crystal & space group & system & method & remark & result & experimental value \\
\hline
LiGd2RuO6 & P21/c, no. 14 & - & PBE+U & - & total magnetic moment per atom 0.0 μ_B/atom & - \\
Ba2TiSnO6 & P4/mmm, no. 123 & +1.5% (001) biaxial strain & DFT-LDA & - & E(ε) − E(0) 6.561 meV atom⁻¹; average in-plane stress (tensile positive) 5.291 GPa & - \\
AlGaCO & R3m, no. 160 & 20 GPa & RPBE & - & calculated band gap 0.0 eV & - \\
MgCuPCl & I-4m2, no. 119 & - & DFT (PBEsol) & - & calculated band gap 0.0 eV & - \\
rutile SnO2 & P42/mnm, no. 136 & +3% [001] uniaxial strain, lateral dimensions fixed & DFT-LDA & - & E(ε) − E(0) 12.96 meV atom⁻¹; uniaxial normal stress (compression negative) 11.40 GPa & - \\
Hf2Nb2TiC5 & I4mm, no. 107 & - & DFT (PBEsol) & - & density of states within about 0.2 eV of the Fermi energy 0.279 states/eV per atom & - \\
Ta4WMoC6 & P3m1 & - & PET-OMAD-S (machine-learned potential) & - & formation enthalpy -0.4 eV per atom & - \\
Mg2AlVO6 & Cc & - & PET-OMat-S (machine-learned potential) & - & wavenumber of the lowest-lying optical phonon at the Brillouin zone centre (negative if imaginary) 86.28 cm⁻¹ & - \\
InScO3 & R3c, no. 161 & - & DFT (PBE) & - & electron band mass 0.39 mₑ & - \\
Sc5Al2P7 & C2/m, no. 12 & +2% (010) biaxial strain & r2SCAN meta-GGA & - & V/N 19 Å3/atom & - \\
LaIn3 & Pm-3m, no. 221 & - & CHGNet 0.3.0 (machine-learned potential) & - & bulk modulus 45 GPa & - \\
ScGaAl2Se6 & R3, no. 146 & - & rSCAN & - & calculated band gap 1.1 eV & - \\
Sr2TiRuO6 & P4/mmm, no. 123 & - & r2SCAN meta-GGA & - & density of states within about 0.2 eV of the Fermi energy 0.127 states/eV per atom; near-EF spin polarization -89.81 %; largest on-site spin moment 1.114 Bohr magnetons & - \\
Ti3Ta3Ru4Cu2 & P-3m1, no. 164 & -2.4% (0001) biaxial strain & DFT (PBE) & doubtful: the average over energy may be far from the value at the Fermi level itself, and can even change the other way & density of states within about 0.4 eV of the Fermi energy 0.599 states/eV per atom & - \\
ordered W0.5Mo0.5S1.5Se0.5 & P3m1, no. 156 & -0.5% (0001) biaxial strain & HSE06@PBE & - & calculated band gap 1.2 eV & - \\
ordered MgTe0.75Se0.25 & P-43m, no. 215 & - & DFT (PBEsol) & - & electron band mass 0.19 mₑ & - \\
Pb2FeNbO6 & Pmm2 & spins alternating (100) planes & r2SCAN meta-GGA & doubtful: it includes the strain energy of another functional's geometry & energy relative to the ferromagnetically initialized state -419.6 meV per Fe atom & - \\
MgBrI & P3m1, no. 156 & -0.8% axial strain in the [11-20] direction & PBE+D3(BJ) & - & calculated min. direct gap 3.211 eV & - \\
Cd3Ga2SnO8 & Cm, no. 8 & +2% (100) biaxial strain & MACE-MPA-0 (machine-learned potential) & - & V/N 14 Å3/atom & - \\
EuSrO2 & P4/mmm, no. 123 & - & r2SCAN meta-GGA & - & total magnetic moment per atom 1.7 μ_B/atom & - \\
HfPtS4 & P2/m, no. 10 & -2% axial strain in the [100] direction & MACE-MPA-0+D3(BJ) (machine-learned potential) & without LO-TO splitting & highest Γ-point phonon frequency 343 cm⁻¹ & - \\
t-Te & - & +2.4% (0001) biaxial strain & PBE+D3(BJ) & without LO-TO splitting & highest Γ-point phonon frequency 129 cm⁻¹ & unstrained Te (P3221): highest zone-centre phonon = 142 cm⁻¹ (Raman) \\
HfGeO4 & Cmmm, no. 65 & +2% (001) biaxial strain & GW (G₀W₀@PBE) & - & calculated min. direct gap 3.413 eV & - \\
BaZrAu4Al4 & P4mm, no. 99 & 6 GPa & DFT (PBE) & - & V/N 20 Å3/atom & - \\
ordered GaTeCl0.5I0.5 & - & nanosheet & rSCAN & doubtful & electron affinity (EA) 4.3 eV & - \\
RuCoNi2Si8 & P2/m & +1.2% biaxial strain in the (001) plane & PET-OMat-S (machine-learned potential) & - & V/N 14 Å3/atom & - \\
Ruddlesden-Popper K3Mn2F7 & - & - & r2SCAN meta-GGA & - & largest on-site spin moment 4.590 Bohr magnetons & - \\
ZrTiO4 & Cmmm & +0.5% biaxial strain in the (001) plane & DFT (PBEsol) & doubtful & electron band mass 0.90 mₑ & - \\
ordered Li4Si0.5Ge0.5O4 & Amm2, no. 38 & - & DFT (PBE) & - & longest Ge bond length in the first coordination shell 1.792 Å & - \\
RbLaHf2O6 & P4/mmm, no. 123 & - & WC & - & formation enthalpy -3.3 eV per atom & - \\
TiMoN2 & P3m1, no. 156 & - & DFT (PBE) & doubtful: it includes the strain energy of another functional's geometry & formation enthalpy -0.8 eV per atom & - \\
NiAg2Al5 & Pmm2, no. 25 & -1.2% (001) biaxial strain & DFT (PBEsol) & - & V/N 15 Å3/atom & - \\